orthorhombic WNbO4 (Cmmm, no. 65) by PBEsol → lowest optical phonon at the zone centre (negative if imaginary) 127.5 cm⁻¹
cubic SrPbO3 (strontium plumbate) (Pm-3m, no. 221) by PBEsol → lowest optical phonon at the zone centre (negative if imaginary) -108.4 cm⁻¹
Zn2AsBr (R3m) by PET-OMAD-S (machine-learned potential) → lowest optical phonon at the zone centre (negative if imaginary) 38.58 cm⁻¹
rhombohedral Al2ThC (R-3m, no. 166) by MACE-MPA-0 (machine-learned potential) → lowest optical phonon at the zone centre (negative if imaginary) -214.3 cm⁻¹
cubic perovskite lithium barium fluoride by MACE-MPA-0+D3(BJ) (machine-learned potential) → lowest optical phonon at the zone centre (negative if imaginary) 131.7 cm⁻¹
hexagonal HfSiC2 (P6_3mc, no. 186), fixed TiSiC2 cell by PBEsol → lowest optical phonon at the zone centre (negative if imaginary) -48.91 cm⁻¹
Ta2Mo2O11 (R-3m), at 2 GPa by PBE+D3(BJ) → lowest optical phonon at the zone centre (negative if imaginary) -28.07 cm⁻¹
trigonal Zn2HgCdS4 (P3m1, no. 156), biaxial ε∥ = -1%, (10-10) plane by SevenNet-l3i5+D3(BJ) (machine-learned potential) → lowest optical phonon at the zone centre (negative if imaginary) 28.09 cm⁻¹
orthorhombic Al2GaN3 (Immm, no. 71), biaxial ε∥ = -1%, (001) plane by PBE → lowest optical phonon at the zone centre (negative if imaginary) 185.4 cm⁻¹, mean electronic relative permittivity 5.942, long-wavelength refractive index (mean over directions) 2.438; vs observed: Al2GaN3 (alloy, P63mc): refractive index = 2.176 (film, in the basal plane, prism coupling at 632.8 nm)
tetragonal TaBiSr2O6 (I4/m, no. 87) by SevenNet-0 (machine-learned potential) → lowest optical phonon at the zone centre (negative if imaginary) -128.0 cm⁻¹
PtSe2 (platinum diselenide), 2D form, -2% in-plane biaxial strain by SevenNet-0 (machine-learned potential) → lowest optical phonon at the zone centre (negative if imaginary) 109.3 cm⁻¹
trigonal GaInPSb (P3m1, no. 156), +2% biaxial strain in (0001), no Poisson relaxation by PET-MAD-S 1.6 (machine-learned potential) → lowest optical phonon at the zone centre (negative if imaginary) 49.40 cm⁻¹
polar orthorhombic hafnium oxide (Pca2_1, no. 29) by PBEsol → lowest optical phonon at the zone centre (negative if imaginary) 123.7 cm⁻¹, mean electronic relative permittivity 5.074; vs observed: HfO2 (phase not stated): electronic permittivity = 4 (from refractive index squared)
tetragonal SnSi4Ge5 (I-4m2, no. 119), biaxial ε∥ = -3.6%, (001) plane by PET-OMat-S (machine-learned potential) → lowest optical phonon at the zone centre (negative if imaginary) 51.22 cm⁻¹
MoSi2-type CuHf2, biaxial ε∥ = +0.8%, (001) plane by SevenNet-l3i5 (machine-learned potential) → lowest optical phonon at the zone centre (negative if imaginary) 95.51 cm⁻¹
wurtzite CuCl (P63mc), +1.6% uniaxial strain along [1-100] by GFN1-xTB (tight binding) → lowest optical phonon at the zone centre (negative if imaginary) 50.19 cm⁻¹
BiSbSe2Te (R3m) by PBE+D3(BJ) → lowest optical phonon at the zone centre (negative if imaginary) 50.10 cm⁻¹
cubic Al2Sc6CN (Fm-3m, no. 225) by PBE → lowest optical phonon at the zone centre (negative if imaginary) 104.3 cm⁻¹
orthorhombic Fe3Mn (Cmmm, no. 65) by MEAM (force field) → lowest optical phonon at the zone centre (negative if imaginary) 88.06 cm⁻¹
orthorhombic SnHfSi2O8 (Immm, no. 71) by MACE-MPA-0 (machine-learned potential) → lowest optical phonon at the zone centre (negative if imaginary) 68.27 cm⁻¹
PbSnTi2O6 (P4/mmm) by PBEsol → lowest optical phonon at the zone centre (negative if imaginary) -176.1 cm⁻¹
Cd3Mg3S5Se (P3m1) by MACE-MPA-0 (machine-learned potential) → lowest optical phonon at the zone centre (negative if imaginary) 27.08 cm⁻¹
monoclinic AlCo2AuO4 (C2/m, no. 12) by MACE-MPA-0 (machine-learned potential) (remark: doubtful: it relaxed to a cell whose proportions differ from the given one's by over 8%) → lowest optical phonon at the zone centre (negative if imaginary) -149.8 cm⁻¹
LiAg2Tl (I4/mmm) by SevenNet-l3i5 (machine-learned potential) → lowest optical phonon at the zone centre (negative if imaginary) 61.99 cm⁻¹
MoS2, sheet, -0.5% uniaxial strain along a shortest lattice vector by PBE → lowest optical phonon at the zone centre (negative if imaginary) 276.7 cm⁻¹
trigonal InCu2ScO4 (P-3m1, no. 164) by PBE → lowest optical phonon at the zone centre (negative if imaginary) 40.06 cm⁻¹
Bi2Te3 (bismuth telluride), 2D form, +1% in-plane biaxial strain by PET-OMat-S+D3(BJ) (machine-learned potential) → lowest optical phonon at the zone centre (negative if imaginary) 36.85 cm⁻¹
trigonal GaCu2YO4 (P-3m1, no. 164) by PBEsol → lowest optical phonon at the zone centre (negative if imaginary) 45.04 cm⁻¹
ZnLa2P2Te (P-6m2), +0.75% biaxial strain in the (0001) plane by PET-MAD-S 1.6 (machine-learned potential) → lowest optical phonon at the zone centre (negative if imaginary) 31.83 cm⁻¹
cubic perovskite potassium niobate by PBEsol → lowest optical phonon at the zone centre (negative if imaginary) -196.8 cm⁻¹
rock-salt TiN (Fm-3m), +5.4% shear strain between [110] and [001] by PET-OMAD-S (machine-learned potential) → lowest optical phonon at the zone centre (negative if imaginary) 520.4 cm⁻¹
In3Ga3P4Sb2 (Cm) by PET-MAD-S 1.6+D3(BJ) (machine-learned potential) → lowest optical phonon at the zone centre (negative if imaginary) 47.45 cm⁻¹